Computed values

## cubic PdPt6Cu (No. 225)
DFT-r2SCAN results
mean atomic volume: 14.8 A^3/atom

## tetragonal Fe2Co5Si (No. 123)
DFT-r2SCAN results
mean atomic volume: 11.1 A^3/atom

## monoclinic SrFeIrO6 (No. 5)
DFT-r2SCAN results
mean atomic volume: 13.6 A^3/atom

## zirconium carbosulfide MAX phase
DFT-r2SCAN results
mean atomic volume: 15.5 A^3/atom
measured: volume 15.12 Å³/atom (diffraction)

## monoclinic barium metasilicate (No. 14)
DFT-r2SCAN results
mean atomic volume: 15.4 A^3/atom

## rhombohedral VCl3·6H2O (No. 167)
r2SCAN+rVV10 results
mean atomic volume: 10.9 A^3/atom

## cubic pyrochlore yttrium pyrogermanate
DFT-HSE06 results
mean atomic volume: 11.0 A^3/atom
measured: Y2Ge2O7 (P41212): volume 13.02 Å³/atom (diffraction)

## rhombohedral CaZn15Ge16O48 (No. 146)
r2SCANh results
mean atomic volume: 9.9 A^3/atom

## orthorhombic CaRuO4 (No. 63)
DFT-r2SCAN results
mean atomic volume: 12.8 A^3/atom

## orthorhombic SrAu3Si2 (No. 63)
r2SCAN+rVV10 results
mean atomic volume: 19.2 A^3/atom

## V3Te (Pm-3n)
DFT-r2SCAN results
mean atomic volume: 14.6 A^3/atom

## monoclinic Ag8Sn3WTe4S8 (No. 8)
r2SCAN+rVV10 results
mean atomic volume: 25.4 A^3/atom

## NiAsO3 (P-31m)
r2SCAN+U+rVV10 results
mean atomic volume: 12.4 A^3/atom

## orthorhombic Cs2CdSe2 (No. 72)
DFT-HSE06 results
mean atomic volume: 39.4 A^3/atom

## orthorhombic Al5O3N3 (No. 25)
DFT-r2SCAN results
mean atomic volume: 11.3 A^3/atom

## monoclinic HgAu2GeTe2Se2 (No. 5)
HSE06+D3 results
mean atomic volume: 26.2 A^3/atom